Simulation summary

PET-MAD-S 1.6 (machine-learned potential) gives HfMoN$_{2}$ [No. 187] (+1% biaxial strain in the (0001) plane) (remark: without LO-TO splitting) a maximum zone-center phonon frequency (no LO-TO splitting) of 639 cm^-1. PBEsol predicts that NiCuAl$_{3}$ [No. 156] (at 5 GPa) has an average DOS within approximately ±0.2 eV of the Fermi level of 0.194 states/eV per atom. PBEsol predicts that Pt$_{4}$Au$_{3}$Ag$_{2}$Sn$_{3}$ [No. 164] (at 6 GPa) has a V/N of 16.8 Å3/atom. r2SCAN gives L12 AlFe3 [Pm-3m] a V/N of 12.1 Å3/atom. TPSS gives SnSiO4 [Pc] (-1% biaxial strain in the (001) plane) a V/N of 15.9 Å3/atom. WC predicts that ordered Cd$_{0.5}$Zn$_{0.5}$O [No. 8] (started as Cm (form 2)) has a V/N of 13.9 Å3/atom. PET-MAD-S 1.6 (machine-learned potential) gives GaN a V/N of 11.4 Å3/atom. When it is measured, the volume is 11.52 Å³/atom (diffraction). PBE+U gives BaNiV$_{2}$O$_{7}$ [No. 59] a formation enthalpy of -2.25 eV/atom. GFN1-xTB (tight binding) gives TiSSe [No. 186] (remark: doubtful: it relaxed to a cell whose proportions differ from the given one's by over 8%) a V/N of 18.1 Å3/atom. PBE+D3 gives Cs$_{2}$LiBiBr$_{6}$ [No. 225] (-1% uniaxial strain along [111]) a calculated band-gap energy of 2.80 eV. PBEsol gives Mo$_{3}$CrN$_{4}$ [No. 12] (at 10 GPa) a unit-cell edge length a of 4.811 Å, a lattice parameter b of 2.771 Å, a lattice constant c of 10.93 Å, a mass density of 9.023 g/cm3 and an average distance from each atom to its closest neighbor of 2.089 Å. PBE predicts that IrNiGe [No. 194] (remark: doubtful: it includes the strain energy of another functional's geometry) has a formation enthalpy of -0.11 eV/atom. r2SCAN gives Cd5BeS3Se3 [P3m1] a lowest ω$_{opt}$(Γ) (< 0 if imaginary) of 22.93 cm^-1. rev-vdW-DF2 predicts that Pb2Si6C7Ge [P3m1] (-3.6% biaxial strain in the (0001) plane) has a unit-cell edge length a of 3.103 Å, a mass density of 5.946 g/cm3, an average distance from each atom to its closest neighbor of 1.988 Å, a shortest C nearest-neighbour distance of 1.840 Å and a maximum distance from C to its first-shell neighbors of 2.314 Å. vdW-DF2 gives CoNiGeSi [No. 31] (on the lattice of PdNiGeSi) an average DOS within approximately ±0.2 eV of the Fermi level of 0.421 states/eV per atom. WC predicts that ordered Ga$_{0.75}$Al$_{0.25}$P$_{0.875}$As$_{0.125}$ [No. 156] (+2.25% biaxial strain in the (0001) plane, other dimensions held) has a calculated band-gap energy of 0.98 eV.